At the M05 level, Ge3Cl8 [F-43c] (at p = 4 GPa) shows a theoretical smallest direct gap of 5.818 eV.

According to HSE06+D3, N2O (laughing gas) [Pnma] (under +3.38% shear between [001] and [100]) has a theoretical smallest direct gap of 7.720 eV, an energy relative to the unstrained cell of 0.241 meV/atom and a shear stress of 0.120 GPa.

At the rVV10 level, C6F8O4 [P-1] (uniaxial strain ∥ [100]: +1.5%) shows a theoretical smallest direct gap of 3.040 eV.

At the B1WC level, YNbO4 (yttrium niobate) [P-4m2] shows a theoretical smallest direct gap of 3.374 eV. Experiment gives YNbO4 (monoclinic fergusonite, C2/c) a band gap of 4.56 eV (powder, 300 K, diffuse reflectance).

At the r2SCAN0 level, BaTa2Se2S4 [Cm] (at p = 0.5 GPa) shows a theoretical smallest direct gap of 2.703 eV.

At the HSE06@PBE level, WMoSSe3 [P21/m] (at p = 1.5 GPa) shows a theoretical smallest direct gap of 1.644 eV.

According to GGA-PBEsol, Cu3TaS3Te [R3m] (uniaxial strain ∥ [1-100]: +2%) has a theoretical smallest direct gap of 2.080 eV.

At the r2SCAN-L level, Lu2CN2O2 [P-3m1] shows a theoretical smallest direct gap of 4.014 eV.

According to CAM-B3LYP, C4O6 [P21/c] has a theoretical smallest direct gap of 8.094 eV.

At the HSEsol level, Ca3MgMo4O16 [C2] shows a theoretical smallest direct gap of 4.161 eV.

According to HSE06+D3(BJ), C12H10Cl2HgN2O4 [P-1] (at p = 2 GPa) has a theoretical smallest direct gap of 3.112 eV.

At the r2SCAN50 level, InGa6P4As3 [R3m] shows a theoretical smallest direct gap of 3.967 eV.

At the HSE06+D3(BJ) level, SnF3Br [Pmmn] shows a theoretical smallest direct gap of 3.505 eV.

At the HSE level, KPN2 [Fd-3m] shows a theoretical smallest direct gap of 3.918 eV.

At the HSE06@PBE level, an ultrathin sheet of As2Se3 (arsenic selenide) shows a theoretical smallest direct gap of 1.380 eV.

According to r2SCAN+D3(BJ), C14H10N4O4 [P-1] (-0.8% uniaxial strain along [100]) has a theoretical smallest direct gap of 2.841 eV.

At the HSEsol level, Mg3Se2Te [P3m1] shows a theoretical smallest direct gap of 2.369 eV.

At the PBEsol+D3 level, Rb2GeClBr5 [I4mm] (+2.4% biaxial strain in the (001) plane) shows a theoretical smallest direct gap of 1.081 eV.

According to LDA, K2ZnSnSe4 [I-42m] (lattice fixed to that of Tl2ZnSnSe4) has a theoretical smallest direct gap of 1.901 eV.

According to HSE, CuAu-ordered copper indium sulfide ((001) in-plane biaxial strain of +0.8%) has a theoretical smallest direct gap of 1.188 eV, a median energy of the optical transitions of 6.415 eV, an energy relative to the unstrained cell of 0.492 meV/atom and a mean in-plane stress, positive in tension of 0.649 GPa. When unstrained CuInS2 (chalcopyrite, I-42d) is measured, the band gap is 1.53 eV (single crystal, 300 K, spectroscopic ellipsometry).

According to PBEsol+D3(BJ), C34H16 [P21/c] ((001) in-plane biaxial strain of -1.5%) has a theoretical smallest direct gap of 1.513 eV.

At the HSE level, vacancy-ordered double perovskite cesium hexabromoplatinate shows a theoretical smallest direct gap of 2.382 eV. As measured, Cs2PtBr6 (Fm-3m) has an optical gap of 1.88 eV (powder).

At the HSEsol level, Na2BaSiSe4 [I-42m] shows a theoretical smallest direct gap of 3.117 eV.

According to GGA-PBEsol, Ag3GeF7 [R3m] (uniaxial strain ∥ [11-20]: -1.5%) has a theoretical smallest direct gap of 0.714 eV.